rock salt lithium fluoride, -1.6% (110) biaxial strain / GGA-PBEsol / minimum optical phonon frequency ω_min at the Γ point (imaginary modes negative): 322.0 cm^-1 / direction-averaged lattice contribution to the thermal conductivity at room temperature: 16.95 W m⁻¹ K⁻¹ / isotopically pure lattice thermal conductivity κ_pure at room temperature, averaged over x, y and z: 17.09 W m⁻¹ K⁻¹; vs measured: unstrained LiF (Fm-3m): thermal conductivity = 0.1 W/(cm K) (273 K, lattice part, isotopically pure 7Li)
Cd-Pd-Au compound CdPdAu6 [#139] / HSE06 hybrid DFT / volume per atom: 17.4 A^3/atom
titanium vanadium silicide Ti2VSi2 [#127] / MS-PBEl / volume per atom: 14.6 A^3/atom
BaSi2 (barium disilicide) [#191] / GGA-PBEsol / minimum optical phonon frequency ω_min at the Γ point (imaginary modes negative): -84.08 cm^-1
CaCu2SiP [I4mm] / GGA-PBEsol (remark: without LO-TO splitting) / highest Γ-point phonon frequency: 442 cm^-1
AgCuAsO4 [I-4] / HSE06 hybrid DFT (remark: doubtful: it relaxed to a cell whose proportions differ from the given one's by over 8%) / heat of formation: -0.89 eV atom⁻¹
Sr-Mg-Ga compound SrMgGa2 [#160] / r2SCAN meta-GGA / density of states N(E) averaged over approximately EF ± 0.2 eV: 0.451 states/eV per atom / average Fermi velocity: 4.789 10⁵ m/s / isotropically averaged Drude plasma energy: 3.623 eV / ab-plane unscreened plasma frequency: 3.134 eV / mean ρ0 × λ over crystal directions: 21.62 10⁻¹⁶ Ω m² / resistivity–mean free path product in the basal plane: 27.08 10⁻¹⁶ Ω m²
barium tungsten sulfide BaWS4 [#88] / HSE06 hybrid DFT / calculated energy gap: 2.31 eV
BaZnPH [#156] / r2SCAN meta-GGA / heat of formation: -0.84 eV atom⁻¹
chalcopyrite silver aluminium telluride, -0.8% axial strain in the [110] direction / HSE06 hybrid DFT / calculated minimum direct band gap: 2.066 eV; vs measured: unstrained AgAlTe2 (I-42d): band gap = 2.35 eV
Mg4ZnS4Te [#82] / GGA-PBEsol / volume per atom: 23.6 A^3/atom
scandium potassium sulfide ScKS2 [#166] / r2SCAN0 / calculated energy gap: 3.79 eV
magnesium cadmium zinc sulfide Mg2CdZnS4 [#8] / HSE06 hybrid DFT / minimum optical phonon frequency ω_min at the Γ point (imaginary modes negative): 56.98 cm^-1
lanthanum nickel germanide La2Ni3Ge [#187], +0.5% (0001) biaxial strain / MACE-MPA-0 (machine-learned potential) / minimum optical phonon frequency ω_min at the Γ point (imaginary modes negative): 71.12 cm^-1
SnPbGe4S2Te4 [#8], +3% (001) biaxial strain / HSE06 hybrid DFT / lattice parameter along the a axis: 23.66 Å / lattice parameter b: 4.290 Å / lattice parameter c: 7.094 Å / density: 5.830 g/cm3 / average nearest-neighbor distance: 2.763 Å / minimum distance from Sn to its nearest neighbors: 2.621 Å
Mg5SSeTe3 [#160] / r2SCAN meta-GGA / volume per atom: 29.8 A^3/atom
YTlSSe [#187], -1.2% axial strain in the [0001] direction / HSE06 hybrid DFT / calculated energy gap: 1.81 eV
AlB4N5 [I-4m2] / HSE06 hybrid DFT / calculated minimum direct band gap: 5.154 eV
HfO2 (hafnium dioxide) [#137], +1.5% axial strain in the [001] direction / DD-RSH-CAM / calculated energy gap: 7.34 eV; vs measured: unstrained HfO2 (phase not stated): band gap = 5.5 eV
potassium rubidium bismuth fluoride K2RbBiF6 [#146], +3% (11-20) biaxial strain / SCAN+rVV10 / calculated minimum direct band gap: 5.219 eV
Ag3Ga [Pm-3m], +1.6% biaxial strain in the (111) plane, other dimensions held / PET-OMat-S (machine-learned potential) / minimum optical phonon frequency ω_min at the Γ point (imaginary modes negative): 65.68 cm^-1
Cs2AgTlCl5F [#107] / r2SCAN+SOC / volume per atom: 28.0 A^3/atom
8H-silicon carbide / r2SCAN+D4 / static dielectric constant: 9.9; vs measured: SiC (4H, P63mc): static permittivity = 9.7 (300 K)
Cu2O3 (dicopper trioxide) [#43] / PET-OMAD-S (machine-learned potential) (remark: without LO-TO splitting) / highest Γ-point phonon frequency: 617 cm^-1
CuYGe [P63mc] / PET-OMAD-S (machine-learned potential) / elastic modulus C44: 69.29 GPa / Voigt-Reuss-Hill Poisson ratio ν_VRH: 0.247 / longitudinal wave velocity of the polycrystalline aggregate: 4.889 km s⁻¹ / polycrystalline transverse sound velocity: 2.834 km s⁻¹ / Debye temperature ΘD from the average sound velocity: 355.4 K
Ba2Pt2SnSbGe4 [#38] / r2SCAN meta-GGA (remark: without LO-TO splitting) / highest Γ-point phonon frequency: 212 cm^-1
bismuthinite (Bi2S3) [Pnma] / r2SCAN+D3(BJ)-ATM / heat of formation: -0.51 eV atom⁻¹; vs measured: formation enthalpy = -143.1 kJ/mol (bismuthinite)
AgAlSe2O8 [#12] / GGA-PBEsol (remark: without LO-TO splitting) / highest Γ-point phonon frequency: 927 cm^-1
Rh7Ga [Fm-3m] / GGA-PBEsol / volume per atom: 13.5 A^3/atom
VZrS3Te [#156], lattice fixed to that of HfZrS3Te / rVV10 / density of states N(E) averaged over approximately EF ± 0.2 eV: 0.504 states/eV per atom / spin polarisation near the Fermi level: 75.33 % / largest on-site spin moment: 1.325 μB
In4Al2AsSb5 [#156], +1% (0001) biaxial strain / r2SCAN+D3(BJ) / strain-induced change in total energy: 2.059 meV/atom / average of the two in-plane principal stresses (tension taken as positive): 1.026 GPa
LuInC3N6 [R3] / TPSSh / ΔH_mix relative to Lu2C3N6 (R32) and In2C3N6 (R32): 0.208 meV/atom